DFT results

crystal & space group & system & method & remark & result & experimental value \\
\hline
PbSiP2 & R3m & - & rVV10 & - & theoretical Eg (direct) 0.638 eV & - \\
ordered Ba0.5Sr0.5TiO3 & P4/mmm & -2.4% uniaxial strain along [110] & LAK & - & volume 12.5 Å³ per atom & - \\
Cu6Ti2CrF18 & P-3m1 & - & PBE+U & - & volume 13.2 Å³ per atom & - \\
BaGa2As2 & P21/c & -4.5% biaxial strain in the (010) plane & PBEsol & - & longest center-to-vertex distance in the As coordination polyhedron 2.565 angstrom; lattice strain Δd/d0 of the (010) planes 3.967 % & - \\
2H-SiC & P63mc & +1% uniaxial strain along [0001] & MACE-MPA-0+D3(BJ) (machine-learned potential) & - & E_strain 1.898 meV atom⁻¹; stress along the uniaxial loading direction (positive for tension) 5.727 GPa & - \\
TaO2 & I41/amd & - & PBEsol & - & volume 11.7 Å³ per atom & TaO2 (I41/a): volume 11.31 Å³/atom (diffraction) \\
stannite Cu2HgSnSe4 & - & +1.5% uniaxial strain along [001] & r2SCAN & - & E_strain 0.602 meV atom⁻¹; stress along the uniaxial loading direction (positive for tension) 0.557 GPa & - \\
ferroelectric LiTaO3 & R3c & +2.4% biaxial strain in the (0001) plane & PET-OMat-S (machine-learned potential) & - & E_strain 7.706 meV atom⁻¹; mean biaxial stress (tension positive) 4.590 GPa & - \\
CSi5N8 & I-4 & - & PBEsol & - & theoretical Eg (direct) 2.458 eV & - \\
zinc-blende InSb & F-43m & - & rSCAN & - & volume 35.3 Å³ per atom & volume 33.85 Å³/atom (diffraction) \\
Li2MnCl4 & Cmmm & - & PBE & doubtful & CBM effective mass 1.90 m0 & - \\
GaYN2 & P3m1 & - & GW (G0W0@PBEsol) & - & theoretical Eg (direct) 1.738 eV & - \\